At the r2SCAN+rVV10 level, PdSeS (P2_1/c, monoclinic) shows a calculated band gap of 0.34 eV. As measured, PdSeS (alloy, Pbca) has a band gap of 0.65 eV.
At the GGA-PBEsol level, Sc3ErO6 (Ibca, orthorhombic) (remark: 4f levels left out) shows a calculated least direct gap of 4.01 eV.
At the r2SCAN+rVV10, from the optical spectrum level, ThKSe4 (Pmmm, orthorhombic) shows a plasma energy of the free electrons of 4.83 eV.
At the r²SCAN level, Y2CF2 (P-3m1, trigonal) shows an electronic permittivity by r2SCAN of 6.13.
At the r2SCAN+rVV10 level, PtTl2SiSe4 (I4/mcm, tetragonal) shows a mean electron effective mass of 0.41 electron masses.
At the a calculation of effective masses (r2SCAN on HSE06's structure, without spin-orbit coupling) level, ZnSrGeO4 (I-4, tetragonal) shows a hole mass in the lightest direction of 5.24 mₑ, a hole mass in the heaviest direction of 7.54 mₑ, a holes' distance to the next band at their edge of 0.50 eV, a least vertical distance from the electrons' band to the next, near its edge, in r2SCAN of 3.00 eV and a holes' least distance to the next band, among the states near their edge of 0.36 eV.
At the r2SCAN+rVV10 level, ThMgN2 (P3m1, trigonal) shows a net magnetic moment of 0.00 μB per atom.
At the HSE level, CuNaO2 (C2/m, monoclinic) shows a calculated least direct gap of 2.91 eV.
At the r2SCAN+rVV10 with independent particles and HSE06's gap, at long wavelengths level, NbCaNaS4 (Pnma, orthorhombic) shows a long-wave birefringence by independent particles of 0.107 and a long-wave refractive index by independent particles of 2.24.
At the r²SCAN level, BiAlK2H2 (Imm2, orthorhombic) shows a volume of 25.4 Å³ per atom.
According to r²SCAN, HgZnSe4C4N4 (I-4, tetragonal) has a formation energy of 0.18 eV per atom.
At the r²SCAN level, Os2SrO6 (C2/m, monoclinic) shows a volume of 13.6 Å³ per atom.
According to r²SCAN, Sr7Tl6Br2 (I4/mmm) has a net magnetic moment of 0.00 μB per atom.
According to r2SCAN, from the optical spectrum, In3Li2 (R-3m, rhombohedral) has a plasma energy of the free electrons of 5.32 eV.
According to r2SCAN+rVV10 with independent particles and HSE06's gap, at long wavelengths, Sr2CuSbI2 (R3m) has a long-wave birefringence by independent particles of 0.325 and a long-wave refractive index by independent particles of 2.48.
According to HSE, Li2GeO3 (Cmc2_1, orthorhombic) has a calculated least direct gap of 5.65 eV. Measurements on it find an optical gap of 6.0 eV.
According to linear response in r2SCAN, TcRe2Si2 (I4/mmm, tetragonal) has an electron-phonon coupling λ of 0.38.
At the r2SCAN+rVV10 level, Pd3Ra2 (Immm, orthorhombic) shows a formation energy of -0.47 eV per atom.
According to r²SCAN, Ni2MgLa2 (P4/mbm, tetragonal) has a volume of 22.7 Å³ per atom.
At the r2SCAN, of the electrons alone level, scheelite-type ScLiF4 shows a refractive index of 1.561 and a birefringence of 0.031.
According to r2SCAN+rVV10, Cs2AgPSe4 (C2) has a volume of 33.2 Å³ per atom.
At the r²SCAN level, Zn2MgP2 (P-3m1, trigonal) shows a density of 4.17 g/cm³, an energy above competing phases of -28 meV/atom and a cohesive energy of 2.77 eV/atom.
At the r²SCAN level, AlSrSiH (P3m1, trigonal) (temperature: 600, doping: 20) shows a calculated band gap with spin-orbit coupling, negative for an overlap of 0.89 eV.
According to r2SCAN+rVV10, CdIr2Sc2Sb2 (P-4m2, tetragonal) has a formation energy of -0.65 eV per atom.